| Formula | Space group | measured | Theory | Result |
|---|---|---|---|---|
| K2CuGa3Se6 | C2/c | - | r²SCAN+D3 | length of lattice vector a 10.978 angstrom; b-axis length 11.003 angstrom; unit cell dimension c 20.623 angstrom; β 97.70 deg |
| B2 ScPd | - | a = 3.283 Å (experimental lattice constant quoted from earlier work) | SCAN | length of lattice vector a 3.276 angstrom |
| K2Si4O9 wadeite | - | a = 6.612, c = 9.51 Å (high-pressure phase K2SiSi3O9) | r²SCAN+rVV10 | length of lattice vector a 6.582 angstrom; unit cell dimension c 9.516 angstrom |
| NaCaB5O6(OH)6·5H2O | P-1 | - | HSE06+D3 | length of lattice vector a 6.579 angstrom; b-axis length 8.680 angstrom; unit cell dimension c 12.701 angstrom; lattice angle α 105.21 deg; β 90.46 deg; lattice angle γ 108.69 deg |